DFT results

We ran DFT-PBEsol on tetragonal TiNbW2Al12 (space group No. 139) and found that its a-axis length is 5.377 Å and its lattice parameter c is 16.78 Å. We ran DFT-PBE on the (11-20) surface of MgS2 (space group R-3m) (4.0 Å film) and found that its electron affinity (EA) is 4.03 eV. We ran DFT-PBEsol on a sheet of ZrTaSnS6 and found that its E_vac − EF is 5.66 eV. When a sheet of hexagonal BN (boron nitride) (space group No. 187) (N = 3 layers) is calculated with DFT-HSE06, the theoretical band gap Eg is 5.78 eV. In the lab, BN (P-6m2) shows an optical gap of 6.15 eV (nanostructure, 1 layer, 4 K, deep-UV reflectance contrast).